{"formula": "In2TeS", "sg": "Pmn2_1, orthorhombic", "case": "(100) facet, thickness t = 8.5 Å", "xc": "DFT-PBE", "ionization energy [eV]": 5.3}
{"formula": "alpha-quartz germania", "case": "(0001) facet, thickness t = 5.8 Å", "xc": "hybrid DFT (HSE06)", "ionization energy [eV]": 9.4}
{"formula": "AlGa5N6", "sg": "P31m, trigonal", "case": "(10-10) facet, thickness t = 9.6 Å", "xc": "DFT-PBE", "ionization energy [eV]": 5.9}
{"formula": "Ge2AsP", "case": "Si on the As site (site 3 of 3) in a sheet, 16.7% Si doping", "xc": "DFT-PBE", "remark": "doubtful", "ionization energy [eV]": 5.4}
{"formula": "HgZnSSe", "sg": "P3m1", "case": "(11-20) surface, 8.1 Å film", "xc": "LAK", "ionization energy [eV]": 6.2}
{"formula": "α-quartz silicon dioxide", "sg": "P3_121, trigonal", "case": "(10-10) facet, thickness t = 11.6 Å", "experimental value": "SiO2 (amorphous): ionisation energy 9.4 eV", "xc": "DFT-PBE", "ionization energy [eV]": 7.4}
{"formula": "aluminum nitride", "case": "thin film exposing the (110) face, roughly 11 Å in thickness, outermost Al sites occupied by B", "xc": "rSCAN", "ionization energy [eV]": 6.8}
{"formula": "trigonal tellurium", "case": "(0001) facet, thickness t = 5.9 Å", "experimental value": "Te (P3121): ionisation energy 4.9 eV (photoemission threshold)", "xc": "DFT-PBE", "ionization energy [eV]": 5.6}
{"formula": "ZrSnS4", "sg": "P2/m", "case": "sheet, 1 layer", "xc": "rSCAN", "ionization energy [eV]": 6.9}
{"formula": "AlB3N4", "case": "free-standing 2D crystal", "xc": "rSCAN", "ionization energy [eV]": 5.9}
{"formula": "rhombohedral lanthanum gallate", "sg": "R-3c, rhombohedral", "case": "(11-20) facet, thickness t = 8.3 Å", "xc": "DFT-PBEsol", "ionization energy [eV]": 6.2}
{"formula": "β-silicon nitride", "sg": "P6_3/m, hexagonal", "case": "(0001) facet, thickness t = 7.3 Å", "xc": "DFT-PBE", "ionization energy [eV]": 5.8}
{"formula": "fluorite CdF2", "sg": "Fm-3m", "case": "(111) surface, 9.5 Å film", "experimental value": "CdF2 (Fm-3m): ionisation energy 11.7 eV (photoemission threshold, UPS)", "xc": "HSE06@PBE", "ionization energy [eV]": 10.0}
{"formula": "HgZn5Te6", "sg": "Cm, monoclinic", "case": "(010) facet, thickness t = 6.5 Å", "xc": "DFT (r2SCAN)", "ionization energy [eV]": 5.4}
{"formula": "M'-YTaO4", "sg": "P2/c", "case": "(010) surface, 10.8 Å film", "xc": "DFT-PBE", "ionization energy [eV]": 7.4}
{"formula": "Si3As3N", "sg": "P6_3/m, hexagonal", "case": "(0001) facet, thickness t = 7.7 Å", "xc": "DFT (r2SCAN)", "ionization energy [eV]": 5.0}
{"formula": "SnCdSSe", "sg": "R3m, rhombohedral", "case": "free-standing 2D crystal, thickness of 3 layers", "xc": "HSE06@PBE", "remark": "doubtful", "ionization energy [eV]": 5.6}
{"formula": "CuGaSTe", "sg": "R3m, rhombohedral", "case": "(11-20) facet, thickness t = 6.0 Å", "xc": "hybrid DFT (HSE06)", "ionization energy [eV]": 5.6}
{"formula": "In3AsSb2", "sg": "Imm2", "case": "(010) surface, 6.9 Å film", "xc": "DFT-PBE", "ionization energy [eV]": 4.8}
{"formula": "M-type lutetium tantalate", "case": "(010) facet, thickness t = 10.9 Å", "xc": "DFT-PBE", "ionization energy [eV]": 7.2}
{"formula": "zinc-blende GaAs", "sg": "F-43m", "case": "(110) surface, 6.1 Å film", "experimental value": "ionisation energy 5.56 eV ((110) face)", "xc": "HSE06@PBE", "ionization energy [eV]": 5.4}
{"formula": "GeSb2Se2Te2", "case": "free-standing 2D crystal", "xc": "DFT-PBE", "remark": "doubtful", "ionization energy [eV]": 4.6}
{"formula": "In3AlP4", "sg": "P3m1, trigonal", "case": "(11-20) facet, thickness t = 4.1 Å", "xc": "RPBE", "ionization energy [eV]": 5.4}
{"formula": "antimony triselenide", "sg": "Pnma, orthorhombic", "case": "free-standing 2D crystal, thickness of 2 layers", "experimental value": "Sb2Se3 (orthorhombic, Pbnm setting, Pnma): ionisation energy 5.13 eV ((100) face, XPS valence band edge and secondary electron cut-off)", "xc": "PBE+D3(BJ)", "ionization energy [eV]": 5.0}
{"formula": "Ga2NP", "sg": "Pmn2_1, orthorhombic", "case": "(100) facet, thickness t = 7.0 Å", "xc": "DFT (LDA)", "ionization energy [eV]": 5.8}
{"formula": "CaGaGeH", "sg": "P3m1, trigonal", "case": "(11-20) facet, thickness t = 6.2 Å", "xc": "HSE06@PBE", "ionization energy [eV]": 4.3}
{"formula": "Sc2OSeTe", "sg": "R3m", "case": "(11-20) surface, 3.7 Å film", "xc": "DFT-PBE", "ionization energy [eV]": 5.6}
{"formula": "chalcopyrite CuGaSe2", "sg": "I-42d", "case": "(110) surface, 6.0 Å film", "xc": "r2SCAN+D3(BJ)", "ionization energy [eV]": 5.5}
{"formula": "SrCaZn4P4", "sg": "C2/m", "case": "(010) surface, 6.0 Å film", "xc": "DFT-PBEsol", "ionization energy [eV]": 4.1}
{"formula": "GaAlP2", "sg": "P3m1", "case": "(11-20) surface, 9.6 Å film", "xc": "HSE06@PBE", "ionization energy [eV]": 6.1}
{"formula": "H2Cd2O2BrCl", "sg": "P3m1, trigonal", "case": "(11-20) facet, thickness t = 9.2 Å", "xc": "DFT-PBEsol", "ionization energy [eV]": 6.8}
{"formula": "HfZrN2Cl2", "sg": "R3m, rhombohedral", "case": "free-standing 2D crystal, thickness of 2 layers", "xc": "r2SCAN+rVV10", "ionization energy [eV]": 6.8}